MnCu$_2$SiSe$_2$Te$_2$ (No. 42) by PBEsol+U -> volume 24.1 A^3/atom
CsScS2 (P63/mmc), at 6 GPa by DFT (r2SCAN) -> volume 23.5 A^3/atom
Cd2Si2PSbAs2 (C2) by mBEEF -> volume 24.6 A^3/atom
In$_2$Ni$_2$Co (No. 156) by optPBE-vdW -> volume 16.2 A^3/atom
silver gallium telluride (No. 122), -1.5% uniaxial strain along [110] by hybrid DFT (HSE06) -> volume 30.7 A^3/atom [experiment: unstrained AgGaTe2 (I-42d): volume 29.51 Å³/atom (diffraction)]
Pt$_8$NbTa (No. 83) by r²SCAN+SOC -> volume 15.6 A^3/atom
BaCuO4 (P-1) by DFT (r2SCAN) -> volume 14.3 A^3/atom
AgAuGa2Se4 (I-4) by DFT (r2SCAN) -> volume 24.7 A^3/atom
La$_4$O$_2$TeS$_3$ (No. 8) by DFT (r2SCAN) -> volume 24.2 A^3/atom
Ga4As2PSb (I-4) by hybrid DFT (HSE06) -> volume 23.6 A^3/atom
ScZnSe$_2$ (No. 166) by SCAN -> volume 20.5 A^3/atom
AgCuAu$_6$Sc$_4$ (No. 107) by DFT (r2SCAN) -> volume 18.0 A^3/atom
Al$_3$InN$_3$As (No. 156) by PET-OMAD-S (machine-learned potential) -> volume 14.2 A^3/atom
BiZnTa (No. 139) by HISS+SOC -> volume 20.6 A^3/atom
PbGe7 (I-42m) by DFT (r2SCAN) -> volume 24.8 A^3/atom
CuRh$_5$ (No. 123), at 4 GPa by DFT (r2SCAN) -> volume 13.2 A^3/atom
tin(IV) sulfide (No. 122) by DFT-PBEsol -> volume 27.4 A^3/atom
Mo$_7$Ta (No. 123) by EAM (force field) -> volume 15.8 A^3/atom
InTa$_3$ (No. 123), +2.4% biaxial strain in the (100) plane by MS2 -> volume 18.8 A^3/atom
TiPdAl5 (P4/mmm) by SG4 -> volume 16.1 A^3/atom
GaInAg$_2$Ti$_2$ (No. 187) by DFT-PBEsol -> volume 17.1 A^3/atom
CoAgS$_2$ (No. 12) by SCAN+rVV10 -> volume 16.9 A^3/atom
vanadium disilicide (No. 70) by SevenNet-l3i5 (machine-learned potential) -> volume 12.7 A^3/atom [experiment: VSi2 (P6422): volume 12.82 Å³/atom (diffraction)]
AgPtCd$_2$ (No. 123) by optB88-vdW -> volume 18.4 A^3/atom
Y2SnSe4 (C2/m) by DFT (r2SCAN) -> volume 29.7 A^3/atom
xenon (No. 194), at 3 GPa by DFT (LDA) -> volume 40.0 A^3/atom
TaGe (No. 187) by DFT (r2SCAN) -> volume 16.8 A^3/atom
Sn$_2$HfGeO$_8$ (No. 35) by vdW-DF2 -> volume 12.9 A^3/atom
CuPt-ordered GaAlAs2 (R3m), at 1 GPa by MS2 -> volume 22.7 A^3/atom
ZnCsSbCl$_6$ (No. 149) by PET-OMat-S (machine-learned potential) -> volume 34.7 A^3/atom
Ga$_2$AuLa$_3$ (No. 123) by SOGGA -> volume 25.1 A^3/atom
AgMgBa (No. 129) by DFT (r2SCAN) -> volume 31.9 A^3/atom